First-principles data

We ran DFT-PBEsol on 10H-ZnS (-2.4% biaxial strain in the (0001) plane) and found that its volume per atom is 18.6 Å^3/atom. Measurements on unstrained ZnS (10-layer polytype, P63mc) find a volume of 19.76 Å³/atom (diffraction).

We ran r²SCAN+rVV10 on CaSc2Ni3 [P4/mmm] and found that its volume per atom is 16.7 Å^3/atom.

We ran vdW-DF3-opt1 on BaSnO3 [R-3c] and found that its volume per atom is 14.2 Å^3/atom. Experiment gives BaSnO3 (Pm-3m) a volume of 13.87 Å³/atom (diffraction).

We ran DFT-HSE06 on MgZnSSe [Pmm2] and found that its volume per atom is 22.9 Å^3/atom.

When β-BeO (+1% uniaxial strain along [110]) is calculated with Tersoff (force field), the volume per atom is 8.0 Å^3/atom. When unstrained BeO (P42/mnm) is measured, the volume is 6.97 Å³/atom (diffraction).

We ran DFT-PBEsol on Al3GaO4 [P1] (+2.4% uniaxial strain along [001]) and found that its volume per atom is 15.0 Å^3/atom.

We ran OFR2 on Mg4Pt3AuGa2 [C2] and found that its volume per atom is 17.4 Å^3/atom.

We ran DFT-PBEsol on LiRhSe2 [R-3m] and found that its volume per atom is 17.9 Å^3/atom.

We ran HSE06+D3(BJ) on 1T-TiSe2 [P-3m1] and found that its volume per atom is 20.2 Å^3/atom. In experiments on TiSe2 (P-3m1), the volume is 21.60 Å³/atom (diffraction).

When In7As2Bi5 [R3m] is calculated with DFT-PBEsol, the volume per atom is 35.0 Å^3/atom.

We ran SevenNet-l3i5 (machine-learned potential) on RbKTl2Cu4Te4 [C2/m] and found that its volume per atom is 29.6 Å^3/atom.

When Mg2Cd2ZnTe5 [R3m] is calculated with PET-OMat-S (machine-learned potential), the volume per atom is 34.2 Å^3/atom.

We ran SevenNet-l3i5 (machine-learned potential) on Bi2OSe2 [Cmc21] and found that its volume per atom is 25.1 Å^3/atom.

We ran PET-OMAD-S+D3(BJ) (machine-learned potential) on beta-PtO2 [Pnnm] (-4.5% uniaxial strain along [001]) and found that its volume per atom is 10.3 Å^3/atom.

When TaGe2 [P6222] (at 15 GPa) is calculated with PET-OMAD-S (machine-learned potential), the volume per atom is 14.6 Å^3/atom. Experimentally, TaGe2 (P6222) at ambient pressure has a volume of 15.79 Å³/atom (diffraction).

We ran LAK on TiNiSb [P4/nmm] and found that its volume per atom is 17.2 Å^3/atom. Experimentally, TiNiSb (F-43m) has a volume of 16.87 Å³/atom (diffraction).

We ran DFT-PBEsol on SiGe9 [I-4m2] and found that its volume per atom is 22.5 Å^3/atom.

When Pd8CuAu [Cmmm] is calculated with BEEF-vdW, the volume per atom is 15.7 Å^3/atom.

When ZrS2 [R-3m] (-1.5% biaxial strain in the (0001) plane) is calculated with MACE-MPA-0+D3(BJ) (machine-learned potential), the volume per atom is 22.2 Å^3/atom.

We ran PET-OMAD-S (machine-learned potential) on Ga2B2NAs3 [Cm] and found that its volume per atom is 15.0 Å^3/atom.

We ran DFT-HSE06 on high-pressure clinoenstatite (MgSiO3) and found that its volume per atom is 10.2 Å^3/atom. Experiment gives MgSiO3 (Pbca) a volume of 10.41 Å³/atom (diffraction).

When Ca2Rh3Ni2B4 [Fmmm] is calculated with SevenNet-0 (machine-learned potential), the volume per atom is 13.2 Å^3/atom.

When Cd5Se3Te2 [Imm2] (-0.8% biaxial strain in the (010) plane) is calculated with DFT-PBEsol, the volume per atom is 30.2 Å^3/atom.

When WIr2Cu [I4/mmm] is calculated with r²SCAN+rVV10, the volume per atom is 13.8 Å^3/atom.

When Tl2CuSbS4 [I-42m] is calculated with r²SCAN+SOC, the volume per atom is 27.6 Å^3/atom.

We ran GAM on KBaV2O6 [Fm-3m] and found that its volume per atom is 12.1 Å^3/atom.

When PbSiO4 [I-4] is calculated with rSCAN, the volume per atom is 17.8 Å^3/atom.

When AgCu2Sn2 [P-6m2] is calculated with DFT (LDA), the volume per atom is 18.6 Å^3/atom.

When LiNbSe3 [R3c] is calculated with HISS+SOC, the volume per atom is 22.1 Å^3/atom.

We ran DFT-HSE06 on Sb2Ga2S5Se [C2] and found that its volume per atom is 26.7 Å^3/atom.

We ran OFR2 on MnAg2 [P4/nmm] (remark: not the ground state) and found that its volume per atom is 15.8 Å^3/atom.

We ran DFT-r2SCAN on Mg4SnSiO8 [F-43m] and found that its volume per atom is 10.4 Å^3/atom.